We ran r2SCAN+rVV10 on Ba₄SiI₄ (space group C2/m) and found that its cell volume per atom is 46.7 Å³ per atom.
We ran r2SCAN+rVV10 on Ba₃AsAt₂ (space group C2/m) and found that its cell volume per atom is 42.9 Å³ per atom.
When Ba₆MgSi₂ (space group Immm) is calculated with r2SCAN meta-GGA, the cell volume per atom is 44.7 Å³ per atom.
When Ta6NbW (space group Cmmm) is calculated with r2SCAN meta-GGA, the cell volume per atom is 17.7 Å³ per atom.
We ran r2SCAN+rVV10 on C₁₀H₈F₂O₂ (space group P1̄) and found that its cell volume per atom is 8.7 Å³ per atom. Experimentally, C10H8F2O2 (P-1) has a volume of 9.37 Å³/atom (218 K, diffraction).
We ran r2SCAN meta-GGA on CsLiCuP (space group R3m) and found that its cell volume per atom is 23.4 Å³ per atom.
We ran r2SCAN meta-GGA on Sr2CuAu3Zn4 (space group P-4m2) and found that its cell volume per atom is 20.7 Å³ per atom.
We ran r2SCAN+rVV10 on RbRaAsS4 (space group P21/m) and found that its cell volume per atom is 30.2 Å³ per atom.
When SiO₂ (space group Pnnm) is calculated with r2SCAN meta-GGA, the cell volume per atom is 15.7 Å³ per atom. Measurements on SiO2 (P3121) find a volume of 12.58 Å³/atom (diffraction).
We ran r2SCAN meta-GGA on V3Mo3Sn2 (space group R32) and found that its cell volume per atom is 15.7 Å³ per atom.
We ran r2SCAN meta-GGA on Sc₂Cu₃ (space group Fdd2) and found that its cell volume per atom is 16.1 Å³ per atom.
When Li3PmHo2S6 (space group C2/m) is calculated with r2SCAN meta-GGA, the cell volume per atom is 20.7 Å³ per atom.